Computed values

We ran r2SCAN+rVV10 on PtCo5 in P-62m and found that its V/N is 11 Å³/atom. When ordered Zr$_{0.25}$Ti$_{0.75}$S$_{2}$ in R-3m is calculated with rVV10, the formation energy is -1.5 eV/atom. When In2BiP in P-4m2 is calculated with r2SCAN, the C$_{44}$ is 25.87 GPa, the ν$_{H}$ is 0.305, the speed of sound (longitudinal, polycrystalline) is 3.543 km s⁻¹, the aggregate shear-wave velocity V$_{S}$ is 1.876 km s⁻¹ and the θ$_{D}$ from the mean sound velocity is 197.4 K. We ran r2SCAN+D3(BJ) on C4H5N3O2 in P1 (at 6 GPa) and found that its ΔV/V is -18.40 %. We ran PBEsol on Ca2AsH in P4/nmm (on the lattice of Ca2SbH) and found that its C$_{33}$ is 70.89 GPa, its C$_{44}$ is 21.40 GPa and its ν$_{H}$ is 0.191. When Mg2Y3 in P4/mmm (at 6 GPa) is calculated with r2SCAN (remark: doubtful), the refractive index at 589 nm is 2.978 and the refractive index at 193 nm is 1.185. When delafossite silver aluminium oxide in R-3m (-2.4% strain applied along the [1-100] axis) is calculated with r2SCAN, the E(ε) − E(0) is 6.187 meV/atom and the uniaxial normal stress (compression negative) is -7.386 GPa. When MoMnIrGe in F-43m (-1% strain applied along the [001] axis) is calculated with r2SCAN (remark: doubtful), the V/N is 14 Å³/atom. We ran HSE06+D3 on CO$_{2}$ (carbon dioxide) in Pbcn (-2.25% (100) biaxial strain) (remark: without LO-TO splitting) and found that its highest Γ-point phonon frequency is 2470 cm^-1. Experiment gives CO2 (alpha-CO2 (cubic), Pa-3) a highest zone-centre phonon of 2344 cm⁻¹ (film, 65 K, infrared transmission spectroscopy). When IrGa$_{2}$Al$_{6}$ in P-62m is calculated with WC, the mean density of states in a window of roughly ±0.2 eV centred on E$_{F}$ is 0.293 states/eV per atom. When Ca4Sn2S3O5 in Pm is calculated with HSE06, the unit-cell parameter a is 6.657 Å, the lattice parameter b is 3.467 Å, the unit cell dimension c is 10.91 Å, the crystallographic density D$_{x}$ is 3.901 g cm⁻³, the average nearest-neighbour interatomic distance is 2.261 Å and the conventional unit-cell parameter β is 104.1 degrees. When TaW$_{4}$Ru$_{4}$ in I4/mmm is calculated with SevenNet-0 (machine-learned potential), the lowest zone-center optical phonon frequency (negative if imaginary) is 56.11 cm^-1. We ran MACE-MPA-0+D3(BJ) (machine-learned potential) on Ag$_{2}$TeBr$_{6}$ in R-3 and found that its Hill-averaged shear modulus G$_{H}$ is 7.51 GPa, its Young's modulus (Voigt–Reuss–Hill average) is 19.88 GPa, its C$_{11}$ is 32.75 GPa, its C$_{12}$ is 16.26 GPa, its C$_{13}$ is 11.21 GPa and its C$_{33}$ is 27.44 GPa. When KMgBiI6 in P312 (+1% biaxial strain in the (0001) plane) is calculated with HSE06, the lattice strain perpendicular to the (0001) planes is -1.299 %. When AlB$_{4}$N$_{5}$ in I-4m2 (-1.5% equibiaxial strain in (100), other strain components zero) is calculated with r2SCAN, the harmonic average of the effective mass of holes over crystal directions is 0.939 m₀, the E(ε) − E(0) is 9.427 meV/atom and the half-trace of the in-plane stress tensor (compression negative) is -14.82 GPa. We ran TM on FrKLaAgCl$_{6}$ in F-43m and found that its electron effective mass is 0.45 m₀. We ran PBEsol on Cd$_{4}$Sn$_{2}$S$_{3}$Se$_{3}$ in Cm and found that its average of the 6 shortest interatomic distances from the Cd site is 2.790 Å. When Au$_{5}$Sn in R32 is calculated with LDA (VWN), the calculated E$_{g}$ is 0.0 eV. When Au5Sn (R32) is measured, the band gap is 0 eV (a metal, no gap). When ZrGe (zirconium monogermanide) in F-43m is calculated with PBEsol, the energy relative to the Pnma phase is 1214 meV/atom. When Ti3Al3CN5 in P3m1 is calculated with LDA, the V/N is 9 Å³/atom. We ran SCAN on PtNiAl$_{2}$ in P4/mmm (remark: doubtful: it includes the strain energy of another functional's geometry) and found that its energy relative to the Fm-3m phase is 56.49 meV/atom. When ZnN$_{3}$ in P2$_{1}$/c is calculated with rev-vdW-DF2, the V/N is 14 Å³/atom. When BaMnNiP$_{2}$ in I-4m2 (sheared by +1.5% between the [001] and [100] axes) is calculated with HSE06, the calculated E$_{g}$ is 0.0 eV. We ran PBEsol on NiAg$_{2}$CuSn$_{4}$ in C2/m and found that its formation energy is -0.1 eV/atom.